First-principles data

Calculations on AlTi₂N [R3m] with r²SCAN (remark: metallic, and in good metals electrons carry most of the heat) yield an electronic part of the thermal conductivity at room temperature derived from the electrical resistivity via the W–F law of 40 W/(m K), a ratio of bulk modulus to shear modulus of 1.29, a longitudinal elastic wave velocity (vl) of 8.82 km s⁻¹, a transverse acoustic velocity of 5.44 km s⁻¹, an average acoustic velocity of 6.00 km s⁻¹, a θD of 758 K and a minimum lattice thermal conductivity of 2.0 W/(m K). Experimentally, AlTi2N (211 MAX phase, P63/mmc) has a longitudinal speed of sound of 8700 m/s and a Debye temperature of 740 K (from elastic constants). Experimentally, AlTi2N (P63/mmc) has a transverse speed of sound of 5.328 km/s (polycrystal, resonant ultrasound spectroscopy). With r²SCAN, we obtain for Rh₅W₃ [Amm2] (remark: metallic, and in good metals electrons carry most of the heat) an electronic part of the thermal conductivity at room temperature derived from the electrical resistivity via the W–F law of 25 W/(m K), a ratio of bulk modulus to shear modulus of 1.99, a longitudinal elastic wave velocity (vl) of 5.80 km s⁻¹, a transverse acoustic velocity of 3.18 km s⁻¹, an average acoustic velocity of 3.55 km s⁻¹, a θD of 435 K and a minimum lattice thermal conductivity of 1.1 W/(m K). Calculations on AlAuCaSr [Amm2] with r²SCAN (remark: metallic, and in good metals electrons carry most of the heat) yield an electronic part of the thermal conductivity at room temperature derived from the electrical resistivity via the W–F law of 21 W/(m K), a ratio of bulk modulus to shear modulus of 2.87, a longitudinal elastic wave velocity (vl) of 3.17 km s⁻¹, a transverse acoustic velocity of 1.54 km s⁻¹, an average acoustic velocity of 1.74 km s⁻¹, a θD of 168 K and a minimum lattice thermal conductivity of 0.37 W/(m K). Calculations on NiAsSe [P2₁3] with r²SCAN (remark: metallic, and in good metals electrons carry most of the heat) yield an electronic part of the thermal conductivity at room temperature derived from the electrical resistivity via the W–F law of 32 W/(m K), a ratio of bulk modulus to shear modulus of 1.78, a longitudinal elastic wave velocity (vl) of 5.20 km s⁻¹, a transverse acoustic velocity of 2.94 km s⁻¹, an average acoustic velocity of 3.27 km s⁻¹, a θD of 382 K and a minimum lattice thermal conductivity of 0.95 W/(m K). Calculations on TbPd2Sn [Fm-3m] with r²SCAN (remark: metallic, and in good metals electrons carry most of the heat) yield an electronic part of the thermal conductivity at room temperature derived from the electrical resistivity via the W–F law of 6.3 W/(m K), a ratio of bulk modulus to shear modulus of 5.95, a longitudinal elastic wave velocity (vl) of 3.71 km s⁻¹, a transverse acoustic velocity of 1.38 km s⁻¹, an average acoustic velocity of 1.56 km s⁻¹, a θD of 173 K and a minimum lattice thermal conductivity of 0.50 W/(m K). Calculations on W [Pm-3n] with r²SCAN (remark: metallic, and in good metals electrons carry most of the heat) yield an electronic part of the thermal conductivity at room temperature derived from the electrical resistivity via the W–F law of 58 W/(m K), a ratio of bulk modulus to shear modulus of 2.19, a longitudinal elastic wave velocity (vl) of 5.18 km s⁻¹, a transverse acoustic velocity of 2.76 km s⁻¹, an average acoustic velocity of 3.08 km s⁻¹, a θD of 363 K and a minimum lattice thermal conductivity of 0.93 W/(m K). When W (Im-3m) is measured, the transverse speed of sound is 2890 m/s (298 K, annealed). When W (Pm-3n) is measured, the longitudinal speed of sound is 4.907 km/s (film, picosecond ultrasonics). When W (phase not stated) is measured, the Debye temperature is 400 K (limit as T approaches 0 K). Calculations on Al₃Au₂La [P6/mmm] with r²SCAN (remark: metallic, and in good metals electrons carry most of the heat) yield an electronic part of the thermal conductivity at room temperature derived from the electrical resistivity via the W–F law of 64 W/(m K), a ratio of bulk modulus to shear modulus of 1.98, a longitudinal elastic wave velocity (vl) of 4.55 km s⁻¹, a transverse acoustic velocity of 2.50 km s⁻¹, an average acoustic velocity of 2.79 km s⁻¹, a θD of 307 K and a minimum lattice thermal conductivity of 0.73 W/(m K). With r²SCAN, we obtain for V₆C₃N [R3] (remark: metallic, and in good metals electrons carry most of the heat) an electronic part of the thermal conductivity at room temperature derived from the electrical resistivity via the W–F law of 9.6 W/(m K), a ratio of bulk modulus to shear modulus of 2.22, a longitudinal elastic wave velocity (vl) of 8.74 km s⁻¹, a transverse acoustic velocity of 4.64 km s⁻¹, an average acoustic velocity of 5.18 km s⁻¹, a θD of 715 K and a minimum lattice thermal conductivity of 2.2 W/(m K). Calculations on AlNiCu₂ [P4/mmm] with r²SCAN (remark: metallic, and in good metals electrons carry most of the heat) yield an electronic part of the thermal conductivity at room temperature derived from the electrical resistivity via the W–F law of 110 W/(m K), a ratio of bulk modulus to shear modulus of 2.83, a longitudinal elastic wave velocity (vl) of 5.72 km s⁻¹, a transverse acoustic velocity of 2.80 km s⁻¹, an average acoustic velocity of 3.15 km s⁻¹, a θD of 414 K and a minimum lattice thermal conductivity of 1.2 W/(m K). Calculations on SnTi₃N₂ [P6₃/mmc] with r²SCAN (remark: metallic, and in good metals electrons carry most of the heat) yield an electronic part of the thermal conductivity at room temperature derived from the electrical resistivity via the W–F law of 12 W/(m K), a ratio of bulk modulus to shear modulus of 1.79, a longitudinal elastic wave velocity (vl) of 7.06 km s⁻¹, a transverse acoustic velocity of 3.99 km s⁻¹, an average acoustic velocity of 4.44 km s⁻¹, a θD of 568 K and a minimum lattice thermal conductivity of 1.5 W/(m K). With r²SCAN, we obtain for ZnHf₅Sb₃ [P6₃/mcm] (remark: metallic, and in good metals electrons carry most of the heat) an electronic part of the thermal conductivity at room temperature derived from the electrical resistivity via the W–F law of 15 W/(m K), a ratio of bulk modulus to shear modulus of 1.74, a longitudinal elastic wave velocity (vl) of 4.35 km s⁻¹, a transverse acoustic velocity of 2.48 km s⁻¹, an average acoustic velocity of 2.76 km s⁻¹, a θD of 302 K and a minimum lattice thermal conductivity of 0.70 W/(m K). Calculations on Zr₂SbS [R3m] with r²SCAN (remark: metallic, and in good metals electrons carry most of the heat) yield an electronic part of the thermal conductivity at room temperature derived from the electrical resistivity via the W–F law of 19 W/(m K), a ratio of bulk modulus to shear modulus of 1.88, a longitudinal elastic wave velocity (vl) of 5.52 km s⁻¹, a transverse acoustic velocity of 3.08 km s⁻¹, an average acoustic velocity of 3.43 km s⁻¹, a θD of 371 K and a minimum lattice thermal conductivity of 0.86 W/(m K). Calculations on V₃TiB₄ [Pmm2] with r²SCAN (remark: metallic, and in good metals electrons carry most of the heat) yield an electronic part of the thermal conductivity at room temperature derived from the electrical resistivity via the W–F law of 48 W/(m K), a ratio of bulk modulus to shear modulus of 1.14, a longitudinal elastic wave velocity (vl) of 10.3 km s⁻¹, a transverse acoustic velocity of 6.55 km s⁻¹, an average acoustic velocity of 7.20 km s⁻¹, a θD of 1018 K and a minimum lattice thermal conductivity of 2.9 W/(m K). Calculations on Zr3In [Pm-3m] with r²SCAN (remark: metallic, and in good metals electrons carry most of the heat) yield an electronic part of the thermal conductivity at room temperature derived from the electrical resistivity via the W–F law of 21 W/(m K), a ratio of bulk modulus to shear modulus of 1.81, a longitudinal elastic wave velocity (vl) of 4.90 km s⁻¹, a transverse acoustic velocity of 2.76 km s⁻¹, an average acoustic velocity of 3.07 km s⁻¹, a θD of 325 K and a minimum lattice thermal conductivity of 0.73 W/(m K). Calculations on Ga₅CuY [P4/mmm] with r²SCAN (remark: metallic, and in good metals electrons carry most of the heat) yield an electronic part of the thermal conductivity at room temperature derived from the electrical resistivity via the W–F law of 35 W/(m K), a ratio of bulk modulus to shear modulus of 2.21, a longitudinal elastic wave velocity (vl) of 4.37 km s⁻¹, a transverse acoustic velocity of 2.32 km s⁻¹, an average acoustic velocity of 2.59 km s⁻¹, a θD of 295 K and a minimum lattice thermal conductivity of 0.73 W/(m K). Calculations on SnCaLi [P-6m2] with r²SCAN (remark: metallic, and in good metals electrons carry most of the heat) yield an electronic part of the thermal conductivity at room temperature derived from the electrical resistivity via the W–F law of 14 W/(m K), a ratio of bulk modulus to shear modulus of 1.23, a longitudinal elastic wave velocity (vl) of 4.48 km s⁻¹, a transverse acoustic velocity of 2.80 km s⁻¹, an average acoustic velocity of 3.08 km s⁻¹, a θD of 314 K and a minimum lattice thermal conductivity of 0.66 W/(m K). With r²SCAN, we obtain for VTi₂Ge₆ [C222] (remark: metallic, and in good metals electrons carry most of the heat) an electronic part of the thermal conductivity at room temperature derived from the electrical resistivity via the W–F law of 32 W/(m K), a ratio of bulk modulus to shear modulus of 1.25, a longitudinal elastic wave velocity (vl) of 6.23 km s⁻¹, a transverse acoustic velocity of 3.88 km s⁻¹, an average acoustic velocity of 4.27 km s⁻¹, a θD of 512 K and a minimum lattice thermal conductivity of 1.3 W/(m K). Calculations on PdNi₂Si₂ [P4/mbm] with r²SCAN (remark: metallic, and in good metals electrons carry most of the heat) yield an electronic part of the thermal conductivity at room temperature derived from the electrical resistivity via the W–F law of 38 W/(m K), a ratio of bulk modulus to shear modulus of 2.76, a longitudinal elastic wave velocity (vl) of 6.21 km s⁻¹, a transverse acoustic velocity of 3.07 km s⁻¹, an average acoustic velocity of 3.45 km s⁻¹, a θD of 449 K and a minimum lattice thermal conductivity of 1.3 W/(m K). Calculations on NiCaPN [P4/nmm] with r²SCAN (remark: metallic, and in good metals electrons carry most of the heat) yield an electronic part of the thermal conductivity at room temperature derived from the electrical resistivity via the W–F law of 25 W/(m K), a ratio of bulk modulus to shear modulus of 1.80, a longitudinal elastic wave velocity (vl) of 7.17 km s⁻¹, a transverse acoustic velocity of 4.05 km s⁻¹, an average acoustic velocity of 4.50 km s⁻¹, a θD of 564 K and a minimum lattice thermal conductivity of 1.5 W/(m K). Calculations on Y6ScSe8 [Fm-3m] with r2SCAN+rVV10 (remark: metallic, and in good metals electrons carry most of the heat) yield a Wiedemann–Franz estimate of the electron thermal conductivity in r2SCAN at room temperature of 19 W/(m K), a ratio of bulk modulus to shear modulus of 1.71, a longitudinal elastic wave velocity (vl) of 5.00 km s⁻¹, a transverse acoustic velocity of 2.87 km s⁻¹, an average acoustic velocity of 3.18 km s⁻¹, a θD of 326 K and a minimum lattice thermal conductivity of 0.70 W/(m K). With r²SCAN, we obtain for Cu₂MgSc₃ [P4/mmm] (remark: metallic, and in good metals electrons carry most of the heat) an electronic part of the thermal conductivity at room temperature derived from the electrical resistivity via the W–F law of 19 W/(m K), a ratio of bulk modulus to shear modulus of 1.73, a longitudinal elastic wave velocity (vl) of 5.50 km s⁻¹, a transverse acoustic velocity of 3.14 km s⁻¹, an average acoustic velocity of 3.49 km s⁻¹, a θD of 389 K and a minimum lattice thermal conductivity of 0.92 W/(m K). Calculations on Zn₂NbMg [P4/mmm] with r²SCAN (remark: metallic, and in good metals electrons carry most of the heat) yield an electronic part of the thermal conductivity at room temperature derived from the electrical resistivity via the W–F law of 48 W/(m K), a ratio of bulk modulus to shear modulus of 1.65, a longitudinal elastic wave velocity (vl) of 5.29 km s⁻¹, a transverse acoustic velocity of 3.06 km s⁻¹, an average acoustic velocity of 3.40 km s⁻¹, a θD of 400 K and a minimum lattice thermal conductivity of 0.99 W/(m K). With r²SCAN, we obtain for Sc₅AsSe₄ [Immm] (remark: metallic, and in good metals electrons carry most of the heat) an electronic part of the thermal conductivity at room temperature derived from the electrical resistivity via the W–F law of 20 W/(m K), a ratio of bulk modulus to shear modulus of 1.80, a longitudinal elastic wave velocity (vl) of 5.53 km s⁻¹, a transverse acoustic velocity of 3.12 km s⁻¹, an average acoustic velocity of 3.47 km s⁻¹, a θD of 378 K and a minimum lattice thermal conductivity of 0.88 W/(m K). With r²SCAN, we obtain for InCa₂N [Cmcm] (remark: metallic, and in good metals electrons carry most of the heat) an electronic part of the thermal conductivity at room temperature derived from the electrical resistivity via the W–F law of 7.1 W/(m K), a ratio of bulk modulus to shear modulus of 1.44, a longitudinal elastic wave velocity (vl) of 4.84 km s⁻¹, a transverse acoustic velocity of 2.91 km s⁻¹, an average acoustic velocity of 3.21 km s⁻¹, a θD of 342 K and a minimum lattice thermal conductivity of 0.76 W/(m K).